Calculated properties

With r2SCAN meta-GGA, we obtain for Ba3Fe2O6 (space group Cm, No. 8) a formation energy of -2.37 eV/atom. Calculations on RbCuHgF6 (space group Cccm) with r2SCAN meta-GGA yield a largest atomic moment of 1.13 μB, a magnetisation of 0.00 T and a lead of parallel spins over the best other order of -80 meV per magnetic atom. With DFT (PBE), we obtain for AgHgSI (space group Pmma) a net magnetic moment of 0.00 μB/atom. With DFT (PBE), we obtain for ScTa4C5 (space group I4/m, No. 87) a net magnetic moment of 0.00 μB/atom. With r2SCAN+U, we obtain for Mo4O11 (space group Pc, No. 7) a density of 4.03 g/cm³. Calculations on AgBi2O2I3 (space group P4/nmm, No. 129) (gap: HSE06, wavelength: 589, thickness: 500) with r2SCAN+rVV10 with independent particles and HSE06's gap, at long wavelengths yield a long-wave refractive index by independent particles of 2.58 and a long-wave birefringence by independent particles of 0.119. Experimentally, BaUO4 (Pbcm) has a formation enthalpy of -1994 kJ/mol (compiled experimental value). With r2SCAN meta-GGA, we obtain for BaUO4 (space group P21/c, No. 14) a formation energy of -3.39 eV/atom. With r2SCAN meta-GGA, we obtain for t-HfO2 a net magnetic moment of 0.00 μB/atom. Calculations on CoFeS4 (space group P21/c) with r2SCAN+rVV10 yield a volume of 13.8 Å³/atom. With r2SCAN meta-GGA, we obtain for Gd4Ag15In5 (space group Cm) (remark: the magnetic order is undecided) a largest atomic moment of 7.20 μB, a magnetisation of 0.70 T, a size of the spin polarisation at Fermi level of 43 % and a lead of parallel spins over the best other order of 1 meV per magnetic atom. Calculations on LuWO2 (space group Fm-3m, No. 225) with r2SCAN meta-GGA yield a volume of 11.5 Å³/atom. With r2SCAN+rVV10, we obtain for TlOBr (space group R-3m, No. 166) (orbitals: Br O Tl) a theoretical excess of a free layer's least direct gap over its band gap of 0.00 eV, a depth of a free layer's highest filled level below the vacuum's of 7.38 eV, a step in the vacuum level across a free layer of 0.00 eV, a theoretical excess of a free layer's band gap over the crystal's of 0.48 eV and a net moment of a free layer of 0 μB per nm². Calculations on LiAc2TaO6 (space group P21/m, No. 11) with r2SCAN meta-GGA yield a volume of 14.1 Å³/atom. With derived from the RPA on formation and cohesion (on PBEsol's orbitals), we obtain for CsCl-type YCd a formation energy of a compound per Cd atom by the RPA of -0.81 eV. As measured, Li2S (Fm-3m) has a density of 1.66 g/cm³ (given as specific gravity) and a cohesive energy of 3.59 eV per atom (heats of formation). With r2SCAN+rVV10, we obtain for Li2S (space group P-62m, No. 189) a density of 1.80 g/cm³, an energy above competing phases of 68 meV/atom and a cohesive energy of 3.55 eV/atom. Calculations on BaRh2Be2 (space group I4/mmm, No. 139) with r2SCAN meta-GGA yield a formation energy of -0.19 eV/atom. In the lab, FeSO4 (Cmcm) shows a density of 3.65 g/cm³ (α, CrVO4 type, powder, X-ray density). With r2SCAN+U, we obtain for α-FeSO4 (space group Cmcm) a density of 3.61 g/cm³. With r2SCAN meta-GGA, we obtain for Na2CaZnAs2 (space group Pmc21, No. 26) a density of 3.81 g/cm³ and a cohesive energy of 2.74 eV/atom. With spin-polarised G0W0@HSE06, we obtain for CoFeAlO4 (space group Imma) (start: HSE06) a margin from the conduction edge up to the lowest empty d level by G0W0 from HSE06 of 0.00 eV. Experiment gives PtBr4 (Pbca) a cohesive energy of 2.43 eV per atom (heats of formation). Calculations on PtBr4 (space group I41/a) with r2SCAN+rVV10 yield a density of 6.01 g/cm³, an energy above competing phases of -59 meV/atom and a cohesive energy of 2.73 eV/atom. Calculations on GaCrS3 (space group Fddd) with DFT (PBE) yield a volume of 18.9 Å³/atom. Calculations on HfO(OH)Cl (space group P21/m, No. 11) with HSE06 hybrid DFT yield a theoretical band gap of 5.65 eV. Calculations on K2BiCl6 (space group P21/c) with HSE06 hybrid DFT yield a theoretical least direct gap of 1.66 eV. With r2SCAN+U, we obtain for Ba2MnPuO6 (space group Fm-3m, No. 225) a density of 7.58 g/cm³ and an energy above competing phases of 19 meV/atom. Experimentally, LiBH4 (orthorhombic, Pnma) has a formation enthalpy of -191 kJ/mol. With DFT (PBE), we obtain for LiBH4 (space group Ama2, No. 40) a formation energy of -0.32 eV/atom. With GW (G0W0@r2SCAN), we obtain for RbAuCl2 (space group I4/mcm, No. 140) (start: r²SCAN) a theoretical band gap of 5.08 eV. Measurements on NaCrS2 (R-3m) find an ordered moment of 2.48 μB (for Cr, powder neutron diffraction). Calculations on NaCrS2 (space group P63mc, No. 186) with DFT (PBE) yield a largest atomic moment of 2.66 μB, a magnetisation of 0.00 T and a lead of parallel spins over the best other order of -8 meV per magnetic atom. Calculations on Pb4SbF11 (space group I4, No. 79) with r2SCAN meta-GGA yield a net magnetic moment of 0.00 μB/atom. Calculations on Li2ZnGeO4 (space group Pc) with r2SCAN meta-GGA yield a net magnetic moment of 0.00 μB/atom. In experiments on BiO(IO3) (orthorhombic, Pca21), the optical gap is 3.13 eV (powder, indirect, Tauc plot, UV-vis diffuse reflectance). With HSE06 hybrid DFT, we obtain for BiO(IO3) (space group P21, No. 4) a theoretical band gap of 4.05 eV. In experiments on FeSe2 (marcasite-type orthorhombic, Pnnm), the bulk modulus is 121.6 GPa (single crystal, 300 K, single-crystal X-ray microdiffraction in diamond anvil cell). With r2SCAN meta-GGA, we obtain for FeSe2 (space group Pa-3, No. 205) a bulk modulus of 124 GPa. Calculations on BiPtSe (space group P-3m1, No. 164) with r2SCAN+rVV10 yield a volume of 25.8 Å³/atom.